parascandolaite (KMgF3): theory against experiment

Grüneisen parameter at 300 K. Calculations give 1.445 with LDA, 1.441 with PBE, 1.49 with PBEsol, quasi-harmonic to first order, 1.44 with a learned potential, quasi-harmonic to first order, on a structure that the potential relaxed and DFT didn't, 1.45 with r2SCAN, quasi-harmonic to first order, 1.436 with PBEsol and 1.43 with PET-OMAD-S (machine-learned potential). Experiment gives 1.6 and 1.83 (thermodynamic, from αK_T/ρC_V).

Highest zone-center phonon (calculated without LO-TO splitting). Calculations give 469 cm⁻¹ with MS2, 463 cm⁻¹ with optB86b-vdW, 492 cm⁻¹ with LAK, 427.5 cm⁻¹ with PBE, 473 cm⁻¹ with r2SCAN-L, 437 cm⁻¹ with revPBE+D3, 470 cm⁻¹ with PET-OMAD, harmonic, on a structure that the potential relaxed and DFT didn't, 513 cm⁻¹ with LDA, 468.6 cm⁻¹ with PBEsol, 475 cm⁻¹ with r2SCAN, 445 cm⁻¹ with PBE0, 409 cm⁻¹ with BEEF-vdW, 443 cm⁻¹ with HSE06 and 478 cm⁻¹ with r2SCANh. In the lab it is 456.7 cm⁻¹ (single crystal, infrared reflectivity at room temperature), 498 cm⁻¹ (cubic perovskite, highest of three infrared-active f1u modes, infrared absorption) and 457 cm⁻¹ (at room temperature, by far-infrared reflectivity, on a single crystal).

Lattice thermal conductivity at 300 K. Calculations give 8.329 W/(m K) with PET-MAD-S 1.6+D3(BJ) (machine-learned potential), 7.587 W/(m K) with PET-MAD-S 1.6 (machine-learned potential), 6.033 W/(m K) with PBEsol, 5.67 W/(m K) with PET-OMAD-S (machine-learned potential), 5.954 W/(m K) with PET-OMat-S (machine-learned potential) and 7.4 W/(m K) with r2SCAN. Measurements give 10 W/(m K) (thermal conductivity, 295 K).

Shear modulus. Calculations give 47.5 GPa with revTPSS, 43.06 GPa with PBE, 45.97 GPa with PET-OMAD-S (machine-learned potential), 47.2 GPa with rev-vdW-DF2, 53.36 GPa with PET-MAD-S 1.6 (machine-learned potential), 47.1 GPa with rVV10, 47.6 GPa with PBE0, 50.3 GPa with MS2, 47.6 GPa with HSE06, 54.81 GPa with LDA, 47.03 GPa with PBEsol, 55.7 GPa with LAK, 42.1 GPa with BEEF-vdW and 51.5 GPa with r2SCAN. Experiment gives 48.86 GPa (perovskite, single crystal, 298 K, Hill average of single-crystal constants, ultrasonic pulse), 48.75 GPa (cubic perovskite, 293 K, Hill average of single-crystal elastic constants, ultrasonic pulse) and 47 GPa (cubic perovskite).

Volume. Calculations give 12.93 Å³/atom with vdW-DF-cx, 12.88 Å³/atom with PBE+D3(BJ), 12.68 Å³/atom with PBEsol, 12.44 Å³/atom with r2SCAN+rVV10, 11.94 Å³/atom with LDA, 13.53 Å³/atom with BLYP, 12.53 Å³/atom with r2SCAN, 13.01 Å³/atom with B3LYP, 12.38 Å³/atom with r2SCAN0, 13.3 Å³/atom with PBE, 13.01 Å³/atom with TPSS, 13.03 Å³/atom with PBEsol, at 300 K with vibrations, on the crystal relaxed again in that, 12.84 Å³/atom with PBE0 and 12.9 Å³/atom with r2SCAN, at 300 K with vibrations. Experiment gives 12.67 Å³/atom (diffraction) and 12.70 Å³/atom (diffraction).

C44. Calculations give 52.7 GPa with r2SCAN0, 44.4 GPa with BEEF-vdW, 41 GPa with RPBE, 49.3 GPa with MS2, 49.4 GPa with LDA, 43.83 GPa with PBE, 48.1 GPa with PBE0, 47.3 GPa with optB86b-vdW, 48.2 GPa with HSE06, 51.2 GPa with r2SCANh, 45.38 GPa with PBEsol, 52 GPa with SCAN, 51.6 GPa with r2SCAN and 44.2 GPa with AM05. Experiment gives 50 GPa (298 K, ultrasonic pulse superposition) and 49.83 GPa.